Calculated properties

monoclinic Tc2PdPt8 (51-1) (C2/m)
functional: DFT (r2SCAN)
work function Φ: 5.44 eV

orthorhombic Ni3MnO6 (Cmmm)
functional: r2SCAN+U
density: 5.70 g/cm^3
ΔE vs. competing phases: 190 meV per atom
DOS at EF: 0.33 per eV per atom

trigonal Hf6ON2 (P-31m)
functional: the bands' velocities (r2SCAN, with PBEsol's spin-orbit correction)
bare plasma frequency from the r2SCAN functional, after any correction for spin-orbit effects: 2.33 eV

orthorhombic Rb2SnO2 (P2_12_12_1)
functional: r2SCAN+rVV10
modulus of elasticity in shear: 16 GPa
elastic modulus: 39 GPa

cubic CrAl7 (Fm-3m)
functional: r2SCAN, for the best-conducting or the mean polarisation
ħω_p of the lowest plasmon (most conductive polarisation or polarisation average): 16.36 eV

rhombohedral ScInSe2 (R-3m)
functional: DFT (r2SCAN)
E_form: -1.36 eV atom⁻¹

delafossite silver nickelate (R-3m)
functional: DFT (r2SCAN)
mean atomic volume: 11.3 Å^3/atom
lab value: volume 11.45 Å³/atom (diffraction)

monoclinic CaY2Se2S2 (P2/m), temperature: 300
functional: hybrid DFT (HSE06)
largest principal value of the lattice thermal conductivity tensor at room temperature (HSE06, phonon BTE): 6.75 W/(m K)
average isotopically pure lattice thermal conductivity at room temperature (BTE, HSE06): 5.29 W/(m K)
relative contribution of four-phonon processes to the scattering of heat-carrying modes at room temperature, from the Boltzmann transport equation with HSE06: 6.6 %
phonon MFP at 50% of cumulative κL at room temperature from the HSE06 Boltzmann transport equation: 26.5 nm
HSE06 lattice thermal conductivity in the a direction at room temperature from the phonon BTE: 5.68 W/(m K)
BTE-calculated LTC along the b axis at room temperature using HSE06: 6.75 W/(m K)

monoclinic Ta6Mo (C2/m)
functional: the Boltzmann equation for a metal (r2SCAN, scaled by Ziman's formula, with PBEsol's spin-orbit correction)
ρph(77 K) from Ziman's formula (r2SCAN, with any SOC correction): 3.96 μΩ·cm

LiHf3H8 (Pm-3m)
functional: DFT (r2SCAN)
density: 9.04 g/cm^3
ΔE vs. competing phases: -1 meV per atom
energy of cohesion: 3.82 eV atom⁻¹
DOS at EF: 0.14 per eV per atom

orthorhombic YHf3Ir2 (Pmc2_1)
functional: DFT (r2SCAN)
B0: 132 GPa

Fe7PtN2 (Fm-3m), (111) surface
functional: DFT (r2SCAN)
surface energy γ: 2.05 J m-2

CsLaO2 (P63/mmc)
functional: r2SCANh
calculated direct gap Eg^dir: 4.16 eV
calculated SOC-corrected band gap: 4.08 eV
density: 5.99 g/cm^3
ΔE vs. competing phases: -76 meV per atom

orthorhombic Pd13Zn3 (Amm2)
functional: DFT (r2SCAN)
density: 11.21 g/cm^3
ΔE vs. competing phases: 15 meV per atom
energy of cohesion: 3.87 eV atom⁻¹
DOS at EF: 0.94 per eV per atom

orthorhombic Zn3Zr2O7 (Cmc2_1)
functional: hybrid DFT (HSE06)
mean atomic volume: 11.5 Å^3/atom

orthorhombic ZnInON (Pca2_1), carriers: electrons
functional: hybrid DFT (HSE06)
smallest principal electron effective mass (HSE06): 0.14 mₑ
largest principal electron effective mass (HSE06): 0.16 mₑ
assured electron density-of-states effective mass (HSE06): 0.14 mₑ
n-type Fermi surface complexity factor Nv*K* from HSE06: 0.9
assured electron complexity factor (HSE06): 0.9
HSE06 minimum same-k energy spacing from the lowest conduction band to the next near the conduction band minimum (up to 5 eV): 3.39 eV